How well do first-principles methods describe Cs2KMn(CN)6 (P21/c)?

Highest zone-center phonon (calculated without LO-TO splitting)
- calculated, DFT-r2SCAN: 2174 cm⁻¹
- measured: 2116 cm⁻¹ (powder, infrared absorption)

Volume
- calculated, DFT-r2SCAN: 22.11 Å³/atom
- measured: 22.13 Å³/atom (293 K, diffraction)